Calculated properties

[PBEsol0] zinc-blende AlP (space group F-43m, No. 216): calculated direct band gap = 4.780 eV [expt.: smallest direct gap = 3.62 eV]
[HSE06@PBE] magnesium mercury oxide (Mg2HgO3) (space group P-3m1, No. 164): calculated direct band gap = 2.437 eV
[PBE0] scandium tantalum oxide (ScTaO4) (space group Pc, No. 7), at 6 GPa: calculated direct band gap = 5.625 eV
[DFT (r2SCAN)] La2ScAlO6 (space group P4/mmm): length of lattice vector a = 3.950 Å, c = 7.762 Å, mass density = 6.113 g cm⁻³, mean NN distance = 2.075 Å, min. La–1NN distance = 2.721 Å, maximum first-shell bond length around lanthanum = 2.817 Å
[DFT (PBE)] hafnium nickel antimonide (HfNi2Sb) (space group P6_3/mmc, No. 194), +3% biaxial strain in the (11-20) plane: lattice strain perpendicular to the (11-20) planes = -3.019 %
[DFT (PBE)] HfZrS3Se (space group P3m1): calculated direct band gap = 1.238 eV
[DFT (PBE)] potassium iodide (KI) (space group Pm-3m, No. 221), +2.4% biaxial strain in the (110) plane: mean atomic volume = 41.9 A^3/atom [expt.: unstrained KI (Fm-3m): volume = 44.09 Å³/atom (diffraction)]
[DFT (LDA)] Fe4Co5Pt intermetallic (space group Cmmm, No. 65), -0.5% uniaxial strain along [001]: calculated band gap = 0.00 eV
[DFT (PBEsol)] In2Ge2O7 (space group Fd-3m, No. 227), +2.4% biaxial strain in the (001) plane (remark: doubtful): hole effective mass mh* harmonically averaged over directions = 1.674 m_e
[DFT (PBE)] lead cadmium sulfide (PbCdS2) (space group P4/mmm, No. 123), at 3 GPa: mean atomic volume = 22.8 A^3/atom
[DFT (PBE)] ordered PbHf0.5Ti0.5O3 (space group P4mm, No. 99): mean atomic volume = 13.9 A^3/atom
[hybrid DFT (HSE06)] rhombohedral BiFeO3 (space group R3c), at 2.5 GPa: magnetic moment per atom = 0.00 μ_B/atom [expt.: BiFeO3 (perovskite): saturation moment per atom = 0.01 μB (in a saturating field, 5 K, weak ferromagnetism of canted antiferromagnet, epitaxial film, SQUID magnetometry)]